Calculated properties

At the DD-PBE0 level, a neutral missing La atom ($\mathrm{v_{La}}$) in LaBiO$_{3}$ (P2$_{1}$/c) (40-site supercell) shows a calculated gap between filled and empty levels of 1.325 eV, a net spin moment of the cell of 1 μB and a largest spin moment on one atom of 0.233 μB.
At the DFT (r2SCAN) level, NiSbO$_{4}$ (I4$_{1}$md) shows a density of 6.445 g/cm³, a mean distance to the nearest neighbour of 1.931 Å, a lattice constant a of 6.480 Å, a lattice constant c of 6.000 Å and a mean distance from Sb to its 6 nearest neighbours of 1.982 Å.
According to vdW-DF-cx, F substituting for O ($\mathrm{F_{O}}$) (next to 1 Fe and 1 Mn) in Sr$_{3}$MnFeO$_{7}$ (I4mm) (1 out of 28) (remark: doubtful) has a spin polarisation near the Fermi level of -25.40 % and a net spin moment of the cell of 26.59 μB.
At the DFT-PBEsol level, Sc$_{3}$Ru$_{2}$Ga (P4/mmm) shows a formation energy of -0.62 eV per atom.
At the optB88-vdW level, Sc5Pt4Zn (P4/mmm) shows a density of states within about 0.2 eV of the Fermi level of 0.638 states/eV per atom.
At the DFT (r2SCAN) level, ZrSn$_{3}$S$_{4}$Se$_{4}$ (C2/m) shows a lattice constant a of 13.08 Å, a lattice constant b of 7.508 Å and a lattice constant c of 7.693 Å.
At the TASK level, ordered Li$_{3}$Ta$_{0.5}$Nb$_{0.5}$O$_{4}$ (Pm) (remark: doubtful) shows a hole mass (harmonic mean over directions) of 4.193 m_e.
At the PET-MAD-S 1.6 (machine-learned potential) level, a (110) slab of LiTaIrAl (F$\bar{4}$3m) (thickness t = 10.8 Å) shows a surface energy of 1.95 J/m².
At the DFT-PBEsol level, LaCuIn$_{2}$ (Cmcm) shows a volume of 22.7 Å³ per atom.
At the DFT-PBEsol level, the (100) surface of Ge (P43212) (14.8 Å film, hydrogen-capped) shows a calculated band gap of 0.88 eV.
According to PBEsol+DMFT, Y$_{2}$FeIrGa$_{4}$ (Amm2) (remark: not the ground state) has a largest lasting moment of a d shell in the paramagnet of 1.703 μB, a largest instantaneous moment of a d shell of 2.248 μB and a mass enhancement of the quasiparticles of 2.491.
According to DFT (r2SCAN), a (010) slab of CaZr$_{5}$N$_{6}$ (C2/m) (thickness t = 4.9 Å) has a calculated band gap of 0.00 eV.
At the DFT (LDA) level, rhombohedral Ni$_{3}$C (remark: doubtful: it includes the strain energy of another functional's geometry) shows a formation energy of 0.01 eV per atom. Experimentally, Ni3C (hexagonal, R-3c) has a formation enthalpy of 36 kJ/mol (298 K).
According to DFT (r2SCAN), a neutral Co vacancy in RhCoP (P4/nmm) (24-atom cell) has a density of states within about 0.4 eV of the Fermi level of 0.768 states/eV per atom.
According to HISS, a neutral missing Cl atom ($\mathrm{v_{Cl}}$) in a sheet of TeAsCl (36-site supercell) has a calculated widest gap near the Fermi level of 1.736 eV, a net spin moment of the cell of 1 μB and a largest spin moment on one atom of 0.096 μB.
At the hybrid DFT (HSE06) level, Bi substituting for As ($\mathrm{Bi_{As}}$) in Th3P4-type Pa$_{3}$As$_{4}$ (1 out of 16) shows a density of states within about 0.4 eV of the Fermi level of 1.008 states/eV per atom.
According to hybrid DFT (HSE06), a (110) slab of CaMgLaAg (P4mm) (thickness t = 10.6 Å) has a calculated band gap of 0.00 eV.
At the DFT (r2SCAN) level, WAs (I4$_{1}$md) shows a calculated band gap of 0.00 eV.
At the DFT-PBEsol level, Zn substituting for Ga ($\mathrm{Zn_{Ga}}$) in Ta$_{2}$GaC (R3m) (x_Zn = 14.3%) shows a density of states within about 0.4 eV of the Fermi level of 0.318 states/eV per atom.
According to SCAN, the (11-20) surface of SnGe3Se3Te (R3m) (10.1 Å film) (remark: doubtful: it includes the strain energy of another functional's geometry) has a surface energy of 0.34 J/m².
According to DFT (r2SCAN), Ta2Mo3 (I4/mmm) has a lattice constant a of 3.197 Å and a lattice constant c of 16.08 Å.
According to HISS, a neutral Zn antisite on the Pd site ($\mathrm{Zn_{Pd}}$) in SrPdZnGa$_{2}$ (I$\bar{4}$m2) (25-site supercell) has a density of states within about 0.4 eV of the Fermi level of 0.361 states/eV per atom.
At the hybrid DFT (HSE06) level, Rh substituting for Si ($\mathrm{Rh_{Si}}$) in chalcopyrite-type ZnSiP$_{2}$ (x_Rh = 25%) shows a calculated gap between filled and empty levels of 0.000 eV.
At the DFT (LDA) level, HfZrIr2W2 (Imm2) shows a volume of 16.8 Å³ per atom.
According to PBEsol+U, V substituting for Nb in SnNb2O6 (C2/c) (1 in 8) has a calculated widest gap near the Fermi level of 1.579 eV and a calculated gap between filled and empty levels of 1.579 eV. In the lab, undoped SnNb2O6 (C2/c) shows an optical gap of 2.33 eV (roughly, with about 2.45 eV in most powders from a flux, at an unstated temperature, by diffuse reflectance).
At the HSE06+D3(BJ) level, a neutral missing Cl atom ($\mathrm{v_{Cl}}$) in SbTeCl (P3m1) (27-site supercell) (remark: doubtful) shows a net spin moment of the cell of 0.500 μB and a largest spin moment on one atom of 0.067 μB.
According to DFT (LDA), La$_{3}$Al$_{3}$Si (Imm2) has a density of states within about 0.2 eV of the Fermi level of 0.836 states/eV per atom.
According to r2SCAN+D3(BJ)-ATM, Sb substituting for Se ($\mathrm{Sb_{Se}}$) in a sheet of HgTeSe$_{2}$ (1 out of 24) has a net spin moment of the cell of 1 μB and a largest spin moment on one atom of 0.098 μB.
According to sX-LDA, a (11$\bar{2}$0) slab of Ca$_{2}$MgO$_{3}$ (P$\bar{3}$m1) (thickness t = 8.1 Å) has a calculated band gap of 3.20 eV.
According to DFT (r2SCAN), the (001) surface of V2CuGa (P21/m) (8.3 Å film) has a surface energy of 1.27 J/m².
At the SG4 level, the (001) surface of WRh2 (I41/amd) (17.2 Å film) shows a work function of 4.89 eV.
At the DFT (r2SCAN) level, Ga substituting for Cd (site 2 of 2) in Cd3ZnS4 (P-4m2) (1 in 12) shows a substitution energy of 1.06 eV.